| crystal | space group | case | observed | theory | remark | result |
|---|---|---|---|---|---|---|
| VFeCoPt | Pmmm | - | - | PBEsol+DMFT | - | maximum dynamically screened moment of a d shell in the paramagnetic state 0.861 Bohr magnetons; largest instantaneous d-electron local moment 1.999 Bohr magnetons; quasiparticle mass enhancement factor m*/mb 1.811 |
| TiNb2C2 | P4/mbm | - | - | PET-OMat-S (machine-learned potential) | - | softest optical mode frequency at q = 0 (negative if unstable) 129.3 cm-1 |
| Co6BPb2 | P-62m | - | - | PBEsol | - | magnetic moment per atom 0.7 μ_B/atom |
| NdOI | P4/nmm | - | - | mBEEF | - | magnetic moment per atom 1.0 μ_B/atom |
| NdIr2Cd | Pmma | - | - | r2SCAN | - | softest optical mode frequency at q = 0 (negative if unstable) 39.74 cm-1 |
| Co6CuNi5 | Immm | - | - | EAM (force field) | - | softest optical mode frequency at q = 0 (negative if unstable) 120.3 cm-1 |
| LiLuTe2 | R-3m | - | - | r2SCAN | - | directionally averaged hole effective mass (harmonic mean) 0.382 m_e |
| Cr3Fe2Co2 | Cm | - | - | EV93 | - | magnetic moment per atom 1.0 μ_B/atom |
| NbIrSi | Pnma | - | - | r2SCAN | - | density of states N(E) averaged over approximately EF ± 0.4 eV 0.333 states/eV per atom; VRH shear modulus G 134.1 GPa; Hill-averaged Young's modulus 343.6 GPa; Poisson's ratio from the Hill-averaged bulk and shear moduli 0.282; vL (polycrystal) 6.135 km s⁻¹; polycrystalline transverse sound velocity 3.383 km s⁻¹ |
| MoRu2Ni | P4/mmm | - | - | r2SCAN | - | V/N 13 Å³ per atom |
| Ba2LaCoO6 | Fm-3m | - | - | vdW-DF-cx | doubtful: it includes the strain energy of another functional's geometry | E_form -2.5 eV atom⁻¹ |
| HfZrNi2Si4 | P4mm | - | - | HSE06 | - | V/N 15 Å³ per atom |
| HfPd2In | P4/mmm | - | - | OFR2 | - | E_form -0.6 eV atom⁻¹ |
| Cs2PdTeO6 | P-3m1 | - | - | B3LYP | - | calculated min. direct gap 4.179 eV |
| Pb2SnCdTe4 | R3m | R3m ordering, 10% unlike pairs | - | PBEsol | - | V/N 31 Å³ per atom |
| Mn2Fe3Co2 | Cm | sheared by +3.6% between the [010] and [001] axes | - | HSE12 | - | density of states N(E) averaged over approximately EF ± 0.2 eV 0.219 states/eV per atom; spin polarisation near the Fermi level -14.90 %; maximum site-projected spin moment 3.663 Bohr magnetons |
| HfW3Se5Te3 | P3m1 | - | - | rVV10 | - | bulk modulus B0 39 GPa |
| Ge2SeTe | R3m | R3m order with 55% unlike pairs | - | r2SCAN+rVV10 | - | calculated band gap 0.0 eV |
| AuAg | P4/nmm | - | - | HSE06 | - | density of states N(E) averaged over approximately EF ± 0.2 eV 0.242 states/eV per atom |
| AlB2-type CrB2 | P6/mmm | - | ordered moment = 0.5 μB (hexagonal C32 (AlB2-type), single crystal, for Cr, neutron scattering) | LAK | - | density of states N(E) averaged over approximately EF ± 0.2 eV 0.301 states/eV per atom; ⟨vF⟩ 4.384 10⁵ m/s; spin polarisation near the Fermi level 54.94 %; maximum site-projected spin moment 2.317 Bohr magnetons |
| PdCo2PtGe2 | Amm2 | at a pressure of 1.5 GPa | - | HSE12s | - | calculated band gap 0.0 eV |
| Ba6Au3Sb2As | C2/m | ordered, space group C2/m | - | PBEsol | - | V/N 32 Å³ per atom |
| ScNiO3 | Pnma | ferromagnetic configuration | - | PBEsol | - | V/N 9 Å³ per atom |
| KMnF3 | I4/mcm | +3% uniaxial strain along [001] | - | HSE12 | not the ground state | calculated band gap 4.5 eV |